Within PW91, a slab model of the (010) surface of ordered Mg0.5Zn0.5O (thickness ≈ 11 Å, indexed as {10-10} in the underlying hexagonal cell) is found to have an IP of 5.3 eV.
Neutral Sr(Ca) in CaSSrTe (R3m, no. 160) (simulation box of 28 atoms) was studied in PBE, where its mean outward NN displacement Δr around the defect equals 0.070 Å and its maximum host-atom displacement equals 0.075 Å.
GaO3Sc (C2/m, no. 12) was studied in LDA (remark: doubtful: it includes the strain energy of another functional's geometry), where its formation energy from the elements equals -3.0 eV atom⁻¹.
A 2D form of ordered GeSe0.75S0.25 was studied in PBE, where its highest phonon frequency at q = 0 for the cell used in the calculation equals 292.4 cm-1 and its ΔE_mix vs. isostructural 2D GeSe and 2D GeS equals 3.513 meV atom⁻¹.
The (110) surface of chalcopyrite zinc tin antimonide (8.9 Å thick film) was studied in revPBE+D3(BJ) (remark: doubtful: it includes the strain energy of another functional's geometry), where its surface energy γ equals 0.7 J m-2.
Within LDA, the (100) surface of VNbO4 (P-421m) (4.7 Å film) is found to have a DOS within ~0.2 eV of EF of 0.503 states/eV per atom, a spin polarization near the Fermi level of 91.53 % and a highest spin magnetic moment among all atomic sites of 1.627 Bohr magnetons.
HfNbSe4 (P2/m, no. 10) was studied in PBE+D3(BJ), where its unit cell dimension a equals 6.049 Å, its lattice parameter b equals 3.552 Å, its lattice constant c equals 6.180 Å, its volumetric mass density equals 7.343 g/cm³, its average distance from each atom to its closest neighbor equals 2.616 Å and its conventional-cell β equals 90.02 °.
A 2D form of NbS4Sc (P2/m, no. 10) (3 ML) was studied in PBE+D3(BJ), where its calculated bandgap energy equals 0.0 eV.
The (110) surface of chalcopyrite AgAlS2 (I-42d) (6.0 Å film) was studied in PBEsol, where its average distance from each atom to its closest neighbor equals 2.268 Å, its film thickness t from the outermost nuclear positions equals 4.777 Å and its shortest interatomic distance equals 2.163 Å.
Ga2SeTe2 (Cc, no. 9) was studied in PBEsol, where its formation energy from the elements equals -0.4 eV atom⁻¹.
Within PBEsol, neutral V(Ti) in TiN (titanium mononitride) (simulation box of 32 atoms) (remark: doubtful: the k-mesh, or the interpolation on it, may be too coarse) is found to have a DOS within ~0.4 eV of EF of 0.395 states/eV per atom.
Within PBEsol, the (110) surface of InTi (P4/mmm, no. 123) (8.4 Å thick film) is found to have a calculated bandgap energy of 0.0 eV.
The (110) surface of Fe2NiPt (Pmmm, no. 47) (4.2 Å thick film) was studied in PBEsol, where its work function equals 5.0 eV.
TiW4 (C2/m) was studied in PBEsol, where its average volume per atom equals 16 Å³/atom.
Within SevenNet-0 (machine-learned potential), the (100) surface of ε-Au3In (7.1 Å thick film) is found to have a surface energy γ of 0.3 J m-2.
Within HSE06@PBE, a 2D form of P-gold monobromide (3 ML) is found to have a calculated bandgap energy of 2.5 eV.
A sheet of rhombohedral GeSe (R3m) (1 layer) was studied in rev-vdW-DF2, where its energy of cleavage equals 0.5 J m-2.
C4PdPtRb4 (C2/m, no. 12) was studied in PBE (remark: doubtful), where its orientationally averaged effective hole mass (harmonic average) equals 0.631 m_0.
The (11-20) surface of BGaN2 (R3m, no. 160) (8.6 Å thick film) was studied in HSE06@PBE, where its IP equals 6.1 eV.
Within PBE, Co2Fe3Ni (Cmmm, no. 65) (remark: doubtful: it includes the strain energy of another functional's geometry) is found to have a formation energy from the elements of 0.0 eV atom⁻¹.
Within PBEsol, the (001) surface of Mo2Ti (Fmmm, no. 69) (19.7 Å thick film) is found to have a surface energy γ of 2.9 J m-2.
Within PBE, the (11-20) surface of ordered Mg0.2Zn0.8S (R3m, no. 160) (7.8 Å thick film) is found to have an IP of 6.2 eV.
In2AlP3 (P3m1) was studied in HSE06, where its calculated widest gap in the density of states around EF equals 2.055 eV and its calculated electronic gap between occupied and empty levels equals 2.055 eV.
The (100) surface of ordered CdS0.8Se0.2 (Imm2, no. 44) (6.2 Å thick film) was studied in PBEsol+D3, where its CBM depth below vacuum equals 4.2 eV.
The (11-20) surface of alpha-germanium monotelluride (R3m, no. 160) (4.2 Å thick film) was studied in PBE, where its average distance from each atom to its closest neighbor equals 2.801 Å, its film thickness t from the outermost nuclear positions equals 2.203 Å and its shortest interatomic distance equals 2.801 Å.
The (11-20) surface of Hg3SSeTe (P3m1, no. 156) (8.9 Å thick film) was studied in PBE, where its calculated direct gap Eg,dir equals 0.685 eV.
A 2D form of MoSSe (P-3m1, no. 164) (4 ML) was studied in rev-vdW-DF2, where its calculated bandgap energy equals 0.7 eV. When MoSSe (P3m1) is measured, the optical gap is 1.68 eV (film, 1 layer, photoluminescence).
BiSb3Te6 (Pm, no. 6) was studied in PBE+D3(BJ), where its formation energy from the elements equals -0.1 eV atom⁻¹.
Within PBEsol, Fe(In) in InN (indium(III) nitride) (F-43m, no. 216) (1 out of 16) is found to have a total magnetic moment per cell of 4.926 Bohr magnetons and a highest spin magnetic moment among all atomic sites of 3.620 Bohr magnetons.
Within PBEsol, the (001) surface of TiO2 (Pnma) (4.5 Å film) is found to have a calculated bandgap energy of 2.2 eV. Experimentally, bulk TiO2 (phase not stated) has a band gap of 3.2 eV (bulk).
Within r2SCAN, neutral V(F) in C2FSc3 (P-3m1, no. 164) (simulation box of 24 atoms) (remark: doubtful: two programs disagree under PBEsol) is found to have a total magnetic moment per cell of 1 Bohr magnetons.
LiNbO3 (LN) (C2/m, no. 12) was studied in PBEsol, where its average nearest-neighbor distance around Nb (CN = 6) equals 1.986 Å.